First-principles data

Crystal; Space group; measured; Functional; Result
Rb2TeCl6 (rubidium hexachlorotellurate); I4/m, tetragonal; Rb2TeCl6 (Fm-3m): optical gap = 2.38 eV (300 K, diffuse reflectance); DD-RSH-CAM+SOC; calculated energy band gap 4.41 eV
ScGe2SbSe5; Cm, monoclinic; -; optB88-vdW; lowest optical-branch frequency at the BZ center (negative for an imaginary mode) -53.47 cm-1